DFT results

formula	symmetry	case	observed	theory	remark	result
potassium scandium molybdate (KScMo2O8)	P-3m1, #164	at 1.5 GPa	-	PBEsol	-	low-frequency dielectric constant 9
orthorhombic lanthanum scandate	Pnma, #62	-	-	MACE-MPA-0 (machine-learned potential)	-	softest optical mode frequency at q = 0 (negative if unstable) 88.72 cm⁻¹
Mg3ZnSSe3	R3m	-	-	PET-OMat-S (machine-learned potential)	-	bulk modulus B 49 GPa
Cd1 Pb4 Se3 Te2	Cm, #8	-	-	PBE	-	V/N 31 Å³/atom
B3 Ga1 P4	P-43m, #215	-	-	LDA	-	m_e* 0.23 m0
O8 Ti1 V3	Cm, #8	-3.6% (001) biaxial strain, out-of-plane dimension fixed	-	rSCAN	-	DOS near E_F (about ±0.4 eV) 0.250 states/eV per atom; spin polarisation near the Fermi level 99.53 %; largest atomic spin magnetic moment 1.179 Bohr magnetons
B1 sodium iodide	-	(111) in-plane biaxial strain of -1%	unstrained NaI (Fm-3m): volume = 33.90 Å³/atom (diffraction)	TPSS	-	V/N 34 Å³/atom
Al2 As5 Ga2 In1	Cm, #8	uniaxial [010] strain of +2%, laterally clamped	-	PBE	-	m_e* 0.03 m0
Ba3AlAs3	Cmce	-	-	PBE	-	m_e* 0.67 m0
anatase (titanium dioxide)	-	-	bulk modulus = 179 GPa (anatase)	PBEsol	-	bulk modulus B 190 GPa
Au3 Cu1	Pm-3m, #221	uniaxial [001] strain of -1%	-	EAM (force field)	-	softest optical mode frequency at q = 0 (negative if unstable) 82.43 cm⁻¹
As1 O4 Ta1	Cmmm, #65	-	-	PW91	doubtful: it includes the strain energy of another functional's geometry	E_f -2.0 eV per atom
Ge2 Ni1 Si2 V1	F222, #22	-	-	r2SCAN	doubtful: it includes the strain energy of another functional's geometry	E_f 0.1 eV per atom
As1 In4 N3	P-43m, #215	uniaxial [111] strain of +1.5%	-	PET-MAD-S 1.6 (machine-learned potential)	-	V/N 18 Å³/atom
HfZrSe4	Pc	-	-	MACE-MPA-0 (machine-learned potential)	-	V/N 23 Å³/atom
Gd1 Na1 S1 Se1	R3m, #160	-	-	PBEsol	-	magnetic moment 1.8 μB/atom